AuIn2SbTe2 (I-4m2) by TM => formation energy -0.06 eV per atom
TlLi2SbO4 (I-42m) by GAM => formation energy -1.37 eV per atom
Ba3GeS2O3 (R3m) by HSE06 (remark: doubtful: it includes the strain energy of another functional's geometry) => formation energy -2.19 eV per atom
LiCa4Al3N6 (Im-3m) by HSE06 => formation energy -0.38 eV per atom
BiBaO2I (Cmcm) by MACE-MPA-0 (machine-learned potential) => formation energy -1.99 eV per atom
CoMnO3 (R-3) by r²SCAN => formation energy -1.75 eV per atom
LaBr3 (Cmcm) by rev-vdW-DF2 => formation energy -2.36 eV per atom [experiment: LaBr3 (P63/m): formation enthalpy -904.3 kJ/mol (298.15 K, quoted from Cordfunke and Konings' critical assessment)]
PdCs2H6 (Fm-3m) by LDA => formation energy -0.39 eV per atom
Sr2Si2As3P (C2) by r²SCAN => formation energy -0.77 eV per atom
WMgO4 (Cmcm) by SCAN => formation energy -2.59 eV per atom [experiment: WMgO4 (P2/c): formation enthalpy -345.2 kcal/mol (298 K)]
CrWB2 (Amm2) by TPSS (remark: doubtful: it includes the strain energy of another functional's geometry) => formation energy -0.46 eV per atom
MoAuLiSe4 (I-4) by PBEsol => formation energy -0.29 eV per atom
Mo2C (R-3m) by GAM => formation energy 0.19 eV per atom [experiment: Mo2C (phase not stated): formation enthalpy -11 kcal/mol (298 K, combustion calorimetry)]
BeC2 (P42/mnm) by LDA => formation energy 0.92 eV per atom
TaSc3Lu3O12 (R3) by r²SCAN => formation energy -3.61 eV per atom
GaInTe3 (Cmc21) by BEEF-vdW => formation energy -0.28 eV per atom
NbTiHfN3 (I4mm) by PBEsol => formation energy -1.65 eV per atom
MnCo5Sb (P4/mmm) by HSE06 (remark: doubtful) => formation energy -0.03 eV per atom
AgNa3Cs2F6 (C2) by PBEsol+D3(BJ) (remark: doubtful: it includes the strain energy of another functional's geometry) => formation energy -2.42 eV per atom
BiCa4TeSBr (I-4m2) by r2SCAN+D3(BJ) => formation energy -1.88 eV per atom
NaLi5O6 (Cm) by LDA (remark: doubtful: it includes the strain energy of another functional's geometry) => formation energy -1.63 eV per atom
AlIr2NbSr (I-4m2) by PET-MAD-S 1.6 (machine-learned potential) => formation energy -0.66 eV per atom
SnPd2Ag2Sb (P4mm) by MACE-MPA-0 (machine-learned potential) => formation energy -0.24 eV per atom
In3Ti4 (P6/mmm) by RPA@r2SCAN => formation energy -0.04 eV per atom